Computed values

We ran RPBE on Cu2InAlO4 [P-3m1] (+1.6% biaxial strain in the (0001) plane) and found that its calculated minimum direct band gap is 1.417 eV. When chalcopyrite CuInSe2 is calculated with HSE, the calculated minimum direct band gap is 0.651 eV. In the lab, it shows a band gap of 1.02 eV (chalcopyrite, 300 K). We ran LAK on a nanosheet of ZrMo2O8 (ε_biax = +1% in plane) and found that its calculated minimum direct band gap is 3.871 eV. When a sheet of BN (-1.2% uniaxial strain along a shortest lattice vector) is calculated with LDA, the calculated minimum direct band gap is 4.651 eV. We ran HSE06@PBE on α-LiAlO2 [R-3m, No. 166] and found that its calculated minimum direct band gap is 8.416 eV. We ran PBE+SOC on 2H-ZnSe and found that its calculated minimum direct band gap is 1.266 eV. Experiment gives it a band gap of 2.8 eV (wurtzite). We ran GW (G₀W₀@PBE) on ferroelectric orthorhombic HfO2 and found that its calculated minimum direct band gap is 6.298 eV. Measurements on HfO2 (monoclinic, P21/c) find a smallest direct gap of 5.61 eV (powder, 300 K, diffuse reflectance). When Lu2TaNbO8 [Immm, No. 71] (under uniaxial strain of +2.4% in the [001] direction) is calculated with HSE06@PBE, the calculated minimum direct band gap is 4.451 eV. We ran GW (G₀W₀@LDA) on ordered Ga0.5Al0.5N [P3m1, No. 156] and found that its calculated minimum direct band gap is 4.356 eV. We ran GGA-PBE on LaBiAl2O6 [P4/nbm] and found that its calculated minimum direct band gap is 3.104 eV. We ran GW (G₀W₀@PBE) on GaSe [P-6m2] and found that its calculated minimum direct band gap is 1.648 eV. Experiment gives it a smallest direct gap of 2.02 eV (2H epsilon layered hexagonal, 300 K, optical absorption). We ran HSE06@PBE on a nanosheet of PtSSe (ε_biax = +2.4% in plane) and found that its calculated minimum direct band gap is 2.114 eV.